{"formula": "LiAuF6", "sg": "R-3", "case": "(10-10) surface, 5.8 Å film", "xc": "PBE", "remark": "doubtful: it includes the strain energy of another functional's geometry", "surface energy γ [J/m²]": 0.56}
{"formula": "rhombohedral NiSnSb₂", "sg": "R3m, No. 160", "xc": "PET-OMat-S (machine-learned potential)", "formation enthalpy [eV per atom]": 0.09}
{"formula": "orthorhombic silver(I) selenide (Ag₂Se)", "sg": "Cmcm, No. 63", "case": "(100) surface plane, 9.2 Å slab", "xc": "SevenNet-0 (machine-learned potential)", "surface energy γ [J/m²]": 0.09}
{"formula": "monoclinic ordered MgSe₀.₇₅Te₀.₂₅", "sg": "Cm, No. 8", "xc": "LDA", "conduction-band effective mass [m₀]": 0.18}
{"formula": "orthorhombic ordered Si₀.₅Ge₀.₅", "sg": "Pmma, No. 51", "case": "(001) surface plane, film thickness: 11.2 Å, termination: H", "xc": "PBE", "nucleus-to-nucleus film thickness excluding hydrogen atoms [Å]": 9.673, "closest contact distance among atoms other than hydrogen [Å]": 2.388}
{"formula": "Pd2GeSi", "sg": "Pmn21", "xc": "PBEsol", "remark": "doubtful: it includes the strain energy of another functional's geometry", "formation enthalpy [eV per atom]": -0.55}
{"formula": "tetradymite-type Bi2SeTe2", "sg": "R-3m", "xc": "r2SCAN+D3(BJ)", "lattice constant a [Å]": 4.303, "cell parameter along the c axis [Å]": 30.81, "volumetric mass density [g cm⁻³]": 7.584, "mean nearest-neighbour distance [Å]": 3.053, "avg. interlayer spacing [Å]": 10.27, "observed": "a = 4.281, c = 29.922 Å (powder X-ray diffraction), density = 8.08 g/cm³ (kawazulite, calculated from X-ray cell)"}
{"formula": "Sn2Pt2S3Se5", "case": "sheet", "xc": "HSE03", "remark": "doubtful", "IP [eV]": 6.41}
{"formula": "NaSmS2", "sg": "R-3m", "xc": "PET-OMat-S (machine-learned potential)", "formation enthalpy [eV per atom]": -1.83}
{"formula": "skippenite (Bi2Se2Te)", "sg": "R-3m", "case": "sheet, 1 layer", "xc": "HSE06@PBE", "calculated energy band gap [eV]": 1.67, "observed": "bulk Bi2Se2Te (alloy, R-3m): band gap = 0.25 eV (ARPES at 10-80 K)"}
{"formula": "monoclinic hafnium trialuminide (HfAl₃)", "sg": "C2/m, No. 12", "case": "neutral Hf vacancy defect (Vac_Hf), 32-site supercell", "xc": "LAK", "DOS within ~0.4 eV of EF [states/eV per atom]": 0.266}
{"formula": "tetragonal ordered Sn₀.₂₅Si₀.₇₅", "sg": "P-4m2, No. 115", "case": "In-on-Sn substitution (In_Sn), 1 out of 8", "xc": "PBE", "remark": "doubtful", "ΔE_sub [eV]": 0.52}
{"formula": "cubic ordered Zn₀.₂₅Cd₀.₇₅O", "sg": "P-43m, No. 215", "case": "neutral O vacancy defect (Vac_O), vs. pure elements, 32 atoms/cell", "xc": "PBE", "formation energy [eV]": 2.31}
{"formula": "monoclinic Ta₂PdS₆", "sg": "C2/m, No. 12", "case": "neutral Pd-on-Ta antisite defect (Pd_Ta), vs. pure elements, 27 atoms/cell", "xc": "PET-OMAD-S (machine-learned potential)", "remark": "doubtful: it includes the strain energy of another functional's geometry", "formation energy [eV]": 4.19}
{"formula": "cubic La₃Sc", "sg": "Pm-3m, No. 221", "xc": "r2SCAN", "DOS within ~0.4 eV of EF [states/eV per atom]": 1.389}
{"formula": "triclinic ordered PbSe₀.₅Te₀.₅", "sg": "P-1, No. 2", "case": "(001) surface plane, 14.5 Å slab", "xc": "PET-OMat-S (machine-learned potential)", "surface energy γ [J/m²]": 0.25}
{"formula": "trigonal Ga₃AsSb₂", "sg": "P3m1, No. 156", "case": "(11-20) surface plane, 6.3 Å slab", "xc": "PBE", "IP [eV]": 4.60}
{"formula": "Al3GaSb4", "sg": "P-43m", "xc": "PBEsol", "polycrystalline shear modulus in the Voigt-Reuss-Hill approximation [GPa]": 29.35, "VRH-averaged elastic modulus E [GPa]": 74.44, "mixing energy relative to GaSb and AlSb in the F-43m structure [meV/atom]": 3.070, "isotropic Poisson ratio (VRH)": 0.268, "empirically estimated Vickers hardness [GPa]": 4.432, "vL (polycrystal) [km s⁻¹]": 4.517}
{"formula": "ScInN2", "sg": "P4/mmm", "case": "(110) surface, 6.8 Å film", "xc": "r2SCAN+rVV10", "remark": "doubtful: the gap is so narrow that the bands may be crossed or inverted", "calculated lowest direct bandgap [eV]": 0.799}
{"formula": "monoclinic Co₂IrPtNi₄Si₈", "sg": "Pm, No. 6", "xc": "GFN1-xTB (tight binding)", "remark": "doubtful: it relaxed to a cell whose proportions differ from the given one's by over 8%", "isotropic aggregate VS [km s⁻¹]": 2.635, "ΘD (elastic) [K]": 365.7}
{"formula": "NbSbO5", "sg": "Cc", "case": "neutral Nb vacancy, 28-atom cell", "xc": "PBE", "mean outward relaxation of the nearest neighbours around the defect [Å]": 0.172, "max. displacement of host atoms [Å]": 0.682}
{"formula": "CdZn5Se6", "sg": "P3m1", "xc": "LDA", "formation enthalpy [eV per atom]": -0.63}
{"formula": "hexagonal Zr₃Cu₄Pb₂", "sg": "P-62m, No. 189", "xc": "SCAN", "remark": "doubtful: it includes the strain energy of another functional's geometry", "formation enthalpy [eV per atom]": -0.23}
{"formula": "rhombohedral CdHgAsI", "sg": "R3m, No. 160", "xc": "PBE0", "calculated width of the largest electronic gap close to EF [eV]": 0.687, "calculated HOMO-LUMO energy gap ΔEHL [eV]": 0.687}